* ZnCd3S4 [P-43m]: HSE06@PBE calculated bandgap energy 2.37 eV
* GeSc2SeTe3 [Imm2], (010) surface, 11.6 Å film: r2SCAN γ_surf 0.26 J/m²
* RbBr [#123], substitutional Se on the Br site (SeBr), 25% Se-doped, under +1% (001) epitaxial strain: r2SCAN (remark: doubtful: it relaxed to a cell whose proportions differ from the given one's by over 8%) net spin magnetisation per cell 1 Bohr magnetons, largest local magnetic moment (spin contribution) 0.351 Bohr magnetons
* Ti2NbN3 [#139], substitutional Sn on the Nb site (SnNb), sublattice concentration 1/5: r2SCAN cell parameter a 3.068 Å, lattice parameter c 12.89 Å, average bond length at the dopant site (6 nearest neighbors) 2.139 Å, change in average atomic volume 1.437 %
* BiSb5Se2Te7 [#8], isolated sheet, thickness of 2 layers: rev-vdW-DF2 (remark: doubtful) ionisation energy 5.19 eV
* Zn5S4Se [R3m], (11-20) surface, 5.7 Å film: optB88-vdW (remark: doubtful: it includes the strain energy of another functional's geometry) γ_surf 0.60 J/m²
* NbWO4, thin film exposing the (100) face, t_film ≈ 11 Å, surface ∥ parent {110}_tet: r2SCAN calculated bandgap energy 0.00 eV
* ordered Sc0.5Ga0.5N [#156], (11-20) surface plane, t_film = 5.0 Å: r2SCAN γ_surf 1.61 J/m²
* Gd4O4SeS [#10]: PBE largest local magnetic moment (spin contribution) 6.772 Bohr magnetons, alloy formation enthalpy from the P-3m1 parent compounds Gd2O2Se and Gd2O2S 4.686 meV/atom
* ordered GaTe0.5Se0.5 [#186]: rev-vdW-DF2 electron band mass 0.09 m₀
* alpha-MnSO4: LDA (remark: doubtful: it includes the strain energy of another functional's geometry) formation enthalpy -1.68 eV per atom [experiment: formation enthalpy -254.6 kcal/mol (298 K, evaluated from literature data)]
* ordered Zr0.5Ti0.5Si [#31], (100) surface plane, t_film = 7.5 Å: PBE work function φ 3.71 eV
* ordered Mg0.2Zn0.8O [#139], (110) surface plane, t_film = 4.3 Å: B3LYP calculated minimum vertical band gap 3.543 eV [experiment: Mg0.2Zn0.8O (alloy, Fm-3m): smallest direct gap 4.73 eV (film, abstract says band gap)]
* LiGaSSe [#31]: PBEsol lowest zone-center optical phonon frequency (negative if imaginary) 23.77 cm⁻¹
* ordered In0.5Ga0.5P0.5Sb0.5 [#8]: PET-MAD-S 1.6 (machine-learned potential) highest Gamma-point phonon wavenumber of the calculated cell 316.4 cm⁻¹
* ordered Ta0.8Nb0.2C [#166]: r2SCAN average DOS within approximately ±0.4 eV of the Fermi level 0.323 states/eV per atom
* ordered Mg0.6Zn0.4O [#12], (100) surface plane, t_film = 17.3 Å: HSE06+D4 calculated minimum vertical band gap 0.839 eV
* CuInAl [#216], (110) surface plane, t_film = 6.5 Å: PBE average nearest-neighbor distance ⟨dNN⟩ 2.630 Å, extent of the slab's atomic coordinates along the surface normal 4.715 Å, shortest interatomic distance 2.598 Å
* Hf2W2N5 [C2/m], (010) surface, 4.3 Å film: PBEsol work function φ 2.98 eV
* InS [#194], isolated sheet, 1L: PBEsol+D3(BJ) E_vac − E_CBM 4.59 eV
* NbS2 [#136]: PBEsol volume per atom 19.7 Å^3/atom
* ferroelectric LiTaO3 [#161], (11-20) surface plane, t_film = 10.3 Å: PBE calculated bandgap energy 3.48 eV [experiment: bulk LiTaO3 (R3c): band gap 4.7 eV]
* ordered Mg0.5Zn0.5O [#156], substitutional Fe on the Zn site (FeZn) (site 3 of 3), sublattice concentration 1/9: PBEsol cell parameter a 3.232 Å, lattice parameter c 15.79 Å, average bond length at the dopant site (4 nearest neighbors) 1.961 Å, change in average atomic volume 0.250 %
* D023 ZrAl3 [I4/mmm], Y substituting for Zr, 25% Y: rev-vdW-DF2 average DOS within approximately ±0.4 eV of the Fermi level 0.285 states/eV per atom
* ordered Mg0.5Zn0.5 [#38]: PBEsol mean nearest-neighbour (NN) distance of magnesium for a coordination number of 12 3.044 Å
* MgMnTe2 [#115], substitutional In on the Mg site (InMg), sublattice concentration 1/8: PBE substitutional energy 1.55 eV
* TiMoSi2 [#11]: optB88-vdW average DOS within approximately ±0.2 eV of the Fermi level 0.577 states/eV per atom
* Al2GaP2As [#156], (11-20) surface plane, t_film = 5.9 Å: optB88-vdW E_vac − E_CBM 5.11 eV
* Sn2Pb5Si [#6]: PBE volume per atom 38.8 Å^3/atom
* ordered Al0.25In0.75N [#215]: r2SCAN modulus of rigidity (Hill average) 68.65 GPa, VRH Young's modulus 179.6 GPa, alloy formation enthalpy from the F-43m parent compounds AlN and InN 37.49 meV/atom, isotropic Poisson ratio (VRH) 0.308, empirical-model Hv 10.37 GPa, polycrystalline P-wave velocity 6.277 km s⁻¹
* CdI2-type HfSe2, isolated sheet, thickness of 2 layers: LDA calculated minimum vertical band gap 1.366 eV [experiment: bulk HfSe2 (1T, P-3m1): smallest direct gap 2.02 eV (reflectivity)]
* ordered TiNCl0.5Br0.5, neutral Br antisite on the Cl site (BrCl) in a sheet, cell size N_atoms = 24: PBEsol calculated max. energy gap near EF 0.549 eV, calculated HOMO-LUMO energy gap ΔEHL 0.549 eV